Fe₂PSiY [I4mm] by DFT (r2SCAN) -> average volume per atom 14.1 A^3/atom
AlMg₂Zn₃ [R-3m], +0.8% (0001) biaxial strain by PET-OMAD-S (machine-learned potential) -> average volume per atom 16.7 A^3/atom
SiZn [R-3m] by r2SCAN+D3(BJ)-ATM -> average volume per atom 14.3 A^3/atom
Ba3PtO4 [I4/mmm] by hybrid DFT (HSE06) -> average volume per atom 18.1 A^3/atom
gamma-lead tetragermanate by hybrid DFT (HSE06) -> average volume per atom 12.8 A^3/atom [experiment: volume 12.59 Å³/atom (diffraction)]
AsISe [P2₁/m] by DFT (LDA) -> average volume per atom 28.2 A^3/atom [experiment: AsISe (P21/c): volume 30.09 Å³/atom (diffraction)]
AgBS₂ [I-42d] by hybrid DFT (HSE06) -> average volume per atom 16.1 A^3/atom
Ca₂LaRuSr [P4/mmm] by HISS -> average volume per atom 36.8 A^3/atom
AgCuMgZr [F-43m] by DFT (LDA) -> average volume per atom 16.6 A^3/atom
ordered LiMg₀.₅Zn₀.₅As [P-4m2] by HSE12s -> average volume per atom 18.5 A^3/atom
AlPt₂Ti₃ [P4/mmm] by DFT (r2SCAN) -> average volume per atom 15.5 A^3/atom
Al₂Bi₃Ga₂P [R3m] by DFT (r2SCAN) -> average volume per atom 29.1 A^3/atom
ordered CaSe₀.₈Te₀.₂ [I4/m] by hybrid DFT (HSE06) -> average volume per atom 27.5 A^3/atom
Cs2Ba2AsSb [P4mm] by r2SCAN+rVV10 -> average volume per atom 47.9 A^3/atom
AuGaS₂ [R-3m] by WC -> average volume per atom 20.2 A^3/atom
GaLiNbRh [F-43m] by DFT (r2SCAN) -> average volume per atom 14.2 A^3/atom
ordered Cd₀.₅Hg₀.₅Se₀.₅Te₀.₅ [R3m], +2% (0001) biaxial strain by HSE12 -> average volume per atom 32.8 A^3/atom
AlCu₂Ir [F-43m] by HSE12s -> average volume per atom 12.9 A^3/atom
Ti3Co2Ag3 [P-62m] by r2SCAN+rVV10 -> average volume per atom 14.8 A^3/atom
K2Na2MgZn3P4 [Fmm2], +3% uniaxial strain along [100] by GAM -> average volume per atom 22.6 A^3/atom
PdRhZn₂ [P4/mmm] by DFT (r2SCAN) -> average volume per atom 13.5 A^3/atom
Nb₂Pd [P4/nmm], P = 2 GPa by r2SCAN+rVV10+SOC -> average volume per atom 16.7 A^3/atom
Ir₅Mn [P2/m] by DFT (PBEsol) (remark: doubtful: it relaxed to a cell whose proportions differ from the given one's by over 8%) -> average volume per atom 13.6 A^3/atom
Cu2MgSiSeSTe2 [Cm] by hybrid DFT (HSE06) -> average volume per atom 24.0 A^3/atom
Al₆ScTi [P-6m2] by hybrid DFT (HSE06) -> average volume per atom 16.4 A^3/atom
Cd2SSe [I41/amd] by optB88-vdW -> average volume per atom 22.6 A^3/atom
ordered GeS₀.₂Te₀.₈ [R3m] by DFT (PBEsol) (remark: doubtful: two programs disagree under PBEsol) -> average volume per atom 30.9 A^3/atom
InLiPtZr [F-43m], +1% (001) biaxial strain by AM05 -> average volume per atom 17.1 A^3/atom
Ba₃MoO₆ [C2/m], +1% (010) biaxial strain by r2SCAN+D3(BJ) -> average volume per atom 16.9 A^3/atom
InGaAl3P5 [Imm2] by PET-MAD-S 1.6 (machine-learned potential) -> average volume per atom 21.4 A^3/atom
IrNbRu [P6₃/mmc] by DFT (LDA) -> average volume per atom 14.7 A^3/atom
AgCuSi [P-6m2] by SevenNet-0 (machine-learned potential) (remark: doubtful: it relaxed to a cell whose proportions differ from the given one's by over 8%) -> average volume per atom 15.4 A^3/atom